Q: What does DFT-HSE06 give for CdPtSn2O6 [Cmmm] (at 1.5 GPa)?
A: The V/N is 12.4 Å³ per atom.

Q: What does MACE-MPA-0 (machine-learned potential) give for InGaAl2Sb2As2 [Cm]?
A: The V/N is 22.4 Å³ per atom.

Task: estimate the r²SCAN+D3(BJ) result for K2LuInO4 [P2/m].
Answer: V/N 14.7 Å³ per atom

Q: What does PET-OMat-S (machine-learned potential) give for CuAg3In2 [P1]?
A: The V/N is 18.5 Å³ per atom.

Task: estimate the DFT-r2SCAN result for Hg2Mg2Se3Te [P-4m2] ((100) biaxial strain, ε = -0.8%).
Answer: V/N 29.0 Å³ per atom

Q: What does DFT-r2SCAN give for SrPdO3 [P6322]?
A: The V/N is 15.2 Å³ per atom.

Task: estimate the DFT-r2SCAN result for RbNa2CuSe2 [I4mm].
Answer: V/N 30.2 Å³ per atom

Q: What does DFT-PBEsol give for Mg6ZnSi [Pm-3]?
A: The V/N is 19.6 Å³ per atom.

Q: What does DFT-PBEsol give for B2NP [P-4m2] (at 4 GPa)?
A: The V/N is 8.5 Å³ per atom.

Task: estimate the DFT-PBEsol result for ordered In0.5Ga0.5O [C2/c].
Answer: V/N 16.6 Å³ per atom

Q: What does DFT-r2SCAN give for α-WB [I41/amd]?
A: The V/N is 10.3 Å³ per atom.
In the lab, it shows a volume of 10.27 Å³/atom (diffraction).

Q: What does rSCAN give for NaAlAsH [P63mc] (at 6 GPa)?
A: The V/N is 16.3 Å³ per atom.

Task: estimate the PET-OMat-S (machine-learned potential) result for AuSnSb2 [Cmmm] (at 1 GPa).
Answer: V/N 26.2 Å³ per atom

Task: estimate the rVV10 result for ordered HgS0.6Te0.4 [I-4m2].
Answer: V/N 31.1 Å³ per atom

Q: What does DFT-HSE06 give for Zn3BiI3 [Pm]?
A: The V/N is 36.6 Å³ per atom.

Q: What does PET-OMat-S (machine-learned potential) give for CaCo2Si2 [I4/mmm]?
A: The V/N is 15.0 Å³ per atom.

Task: estimate the r²SCAN+D3(BJ) result for Hf2ZrS4Se2 [P3m1].
Answer: V/N 23.4 Å³ per atom

Task: estimate the DFT-r2SCAN result for Cu2Ag5 [C2/m].
Answer: V/N 15.7 Å³ per atom

Task: estimate the MACE-MPA-0 (machine-learned potential) result for PdNiSi2 [Cm].
Answer: V/N 13.0 Å³ per atom

Q: What does DFT-PBEsol give for NaGeAs [R3m]?
A: The V/N is 23.4 Å³ per atom.

Task: estimate the DFT-PBEsol result for Ni3PdZn8 [Pm-3m].
Answer: V/N 15.0 Å³ per atom

Q: What does r²SCAN+D3(BJ) give for Sn4S5Te3 [P3m1]?
A: The V/N is 26.3 Å³ per atom.

Q: What does r²SCAN+rVV10 give for Ca2ZnRu2 [C2/m]?
A: The V/N is 20.4 Å³ per atom.

Q: What does WC give for Mg6CdO7 [R-3m]?
A: The V/N is 10.0 Å³ per atom.